compound; symmetry; system; method; remark; CBM effective mass [m0]; experiment
Be2Hg3Zn3S8; P3m1; -; PW91; doubtful: the gap is so narrow that the bands may be inverted; 0.11; -
cubic PTO; Pm-3m, #221; -; GLLB-SC; doubtful; 0.87; -
Sn4Ge2SeTe5; P3m1, #156; +3% biaxial strain in the (0001) plane, other dimensions held; DFT-PBE; doubtful; 0.31; -
La3Ti2N3O4; I-4m2, #119; -3% biaxial strain in the (001) plane; DFT-PBE; -; 0.42; -
WMoTe4; P-6m2; -; rev-vdW-DF2; -; 0.46; -
Mo4S7Se; P3m1; -; GFN1-xTB (tight binding); doubtful: it relaxed to a cell whose proportions differ from the given one's by over 8%; 0.81; -
antimony trifluoride (SbF3); Fm-3m, #225; -; mBJ; -; 0.66; -
Pb3Zn2S3Se2; Cm; -; DFT-PBE; -; 0.47; -
B4Sb3P; P-43m, #215; -; DFT-PBEsol; -; 0.32; -
Al3P2As; Imm2; on the lattice of Ga3P2As; PBE+D3(BJ); doubtful; 0.32; -
ordered Ga0.5Al1.5O3; R3, #146; -1.5% biaxial strain in the (11-20) plane; DFT-PBEsol; -; 0.39; -
MnAl2Te4; Fmm2; -1.6% biaxial strain in the (001) plane; DFT-PBE; -; 0.61; -
hexagonal diamond silicon; P6_3/mmc, #194; +2.4% uniaxial strain along [0001], other dimensions held; DFT-r2SCAN; -; 0.27; unstrained Si (Fd-3m): electron mass 0.26 mₑ (a conductivity mass)
B3P2As; I-4m2, #119; +1% uniaxial strain along [100], other dimensions held; DFT-PBEsol; -; 0.32; -
Cu3In2AlO6; C2/m, #12; -1% uniaxial strain along [100]; optB88-vdW; -; 0.47; -
ordered Mg0.5Zn0.5WO4; P2, #3; +2% biaxial strain in the (001) plane; DFT-PBEsol; -; 1.43; -